{"compound": "Mn2Ni2N", "space_group": "Cmmm", "method": "WC", "electronic density of states near the Fermi level (within about 0.2 eV) [states/eV per atom]": 0.718, "spin polarization ratio near the Fermi energy [%]": -23.12, "largest atomic spin magnetic moment [μB]": 2.468}
{"compound": "ScVH2", "space_group": "Pmmm", "method": "DFT (PBE)", "electronic density of states near the Fermi level (within about 0.2 eV) [states/eV per atom]": 0.552, "avg. Fermi velocity v_F [10⁵ m/s]": 2.584}
{"compound": "GaBNP", "space_group": "P3m1", "system": "under 1.5 GPa", "method": "r²SCAN+rVV10", "electronic density of states near the Fermi level (within about 0.2 eV) [states/eV per atom]": 0.136}
{"compound": "FePtNi6", "space_group": "Pmm2", "method": "TPSS", "electronic density of states near the Fermi level (within about 0.2 eV) [states/eV per atom]": 1.276, "spin polarization ratio near the Fermi energy [%]": -72.55, "largest atomic spin magnetic moment [μB]": 2.974}
{"compound": "tetragonal zirconium trialuminide", "method": "optB88-vdW", "electronic density of states near the Fermi level (within about 0.2 eV) [states/eV per atom]": 0.264}
{"compound": "CrTaSe4", "system": "sheet, +0.8% uniaxial strain along the shortest lattice vector", "method": "DFT (PBEsol)", "electronic density of states near the Fermi level (within about 0.2 eV) [states/eV per atom]": 0.393, "spin polarization ratio near the Fermi energy [%]": 12.87, "largest atomic spin magnetic moment [μB]": 2.510, "strain energy per atom [meV per atom]": 0.395, "2D uniaxial stress σ (positive in tension) [N/m]": 0.539}
{"compound": "HfZrTiN3", "space_group": "P3m1", "method": "SCAN", "electronic density of states near the Fermi level (within about 0.2 eV) [states/eV per atom]": 0.332}
{"compound": "WC-type niobium(III) nitride", "space_group": "P-6m2", "method": "r2SCAN meta-GGA", "electronic density of states near the Fermi level (within about 0.2 eV) [states/eV per atom]": 0.085, "E − E_rocksalt [meV per atom]": -221.4}
{"compound": "FeNi", "space_group": "R-3m", "method": "DFT (PBEsol)", "electronic density of states near the Fermi level (within about 0.2 eV) [states/eV per atom]": 0.887, "avg. Fermi velocity v_F [10⁵ m/s]": 3.515, "spin polarization ratio near the Fermi energy [%]": -48.89, "largest atomic spin magnetic moment [μB]": 2.433, "lab value": "FeNi (alloy, Fm-3m): ordered moment = 2.6 μB (for Fe, neutron diffuse scattering)"}
{"compound": "MgAl2CGe", "space_group": "P3m1", "method": "r2SCAN meta-GGA", "electronic density of states near the Fermi level (within about 0.2 eV) [states/eV per atom]": 0.121}
{"compound": "Ga2SeTe2", "space_group": "R-3m", "method": "LDA (VWN)", "electronic density of states near the Fermi level (within about 0.2 eV) [states/eV per atom]": 0.410}
{"compound": "Bi2RuFeO6", "space_group": "R3", "system": "+3.6% uniaxial strain along [0001]", "method": "DFT (PBEsol)", "electronic density of states near the Fermi level (within about 0.2 eV) [states/eV per atom]": 0.687, "spin polarization ratio near the Fermi energy [%]": 26.65, "largest atomic spin magnetic moment [μB]": 3.620, "strain energy per atom [meV per atom]": 2.342, "stress along the uniaxial loading direction (positive for tension) [GPa]": 2.022}
{"compound": "vanadyl molybdate", "system": "sheet, +2% in-plane uniaxial strain perpendicular to the shortest lattice vector, other dimensions fixed", "method": "DFT (PBEsol)", "electronic density of states near the Fermi level (within about 0.2 eV) [states/eV per atom]": 0.219, "spin polarization ratio near the Fermi energy [%]": 26.19, "strain energy per atom [meV per atom]": 2.106, "2D uniaxial stress σ (positive in tension) [N/m]": 1.226}
{"compound": "Ta2S5", "space_group": "P2/m", "method": "RPBE", "electronic density of states near the Fermi level (within about 0.2 eV) [states/eV per atom]": 0.556}
{"compound": "W2Ti2Si3Ge", "space_group": "Pmm2", "method": "SCAN", "electronic density of states near the Fermi level (within about 0.2 eV) [states/eV per atom]": 0.357}
{"compound": "LaYTe6", "space_group": "Amm2", "method": "PBE+D3(BJ)", "electronic density of states near the Fermi level (within about 0.2 eV) [states/eV per atom]": 0.252}
{"compound": "Ta2Si", "space_group": "I4/mcm", "method": "LAK", "electronic density of states near the Fermi level (within about 0.2 eV) [states/eV per atom]": 0.466}
{"compound": "hcp Hf", "space_group": "P63/mmc", "method": "LDA+SOC", "electronic density of states near the Fermi level (within about 0.2 eV) [states/eV per atom]": 0.902}
{"compound": "zinc-blende iron mononitride", "space_group": "F-43m", "system": "uniaxially strained by -1.6% along [110]", "method": "DFT (PBE)", "electronic density of states near the Fermi level (within about 0.2 eV) [states/eV per atom]": 0.654, "avg. Fermi velocity v_F [10⁵ m/s]": 3.636, "strain energy per atom [meV per atom]": 1.885, "stress along the uniaxial loading direction (positive for tension) [GPa]": -3.632}
{"compound": "TiSSe", "system": "sheet, in the unit cell of MoSSe", "method": "vdW-DF-C09", "electronic density of states near the Fermi level (within about 0.2 eV) [states/eV per atom]": 0.301}
{"compound": "TeMoO6", "space_group": "P4/mmm", "method": "r2SCAN meta-GGA", "remark": "doubtful", "electronic density of states near the Fermi level (within about 0.2 eV) [states/eV per atom]": 0.080}
{"compound": "FePdNiPt", "space_group": "P4/mmm", "system": "+2.4% equibiaxial strain in (001)", "method": "r2SCAN meta-GGA", "electronic density of states near the Fermi level (within about 0.2 eV) [states/eV per atom]": 0.592, "spin polarization ratio near the Fermi energy [%]": -47.29, "largest atomic spin magnetic moment [μB]": 3.339}
{"compound": "ZrWMo2N4", "space_group": "P2/m", "system": "at 4.5 GPa", "method": "rVV10", "electronic density of states near the Fermi level (within about 0.2 eV) [states/eV per atom]": 0.459}
{"compound": "RuCoNi3Al5", "space_group": "Amm2", "system": "ε = +3% along [010], all other strain components zero", "method": "DFT-LDA", "electronic density of states near the Fermi level (within about 0.2 eV) [states/eV per atom]": 0.570, "spin polarization ratio near the Fermi energy [%]": -2.14, "largest atomic spin magnetic moment [μB]": 0.216}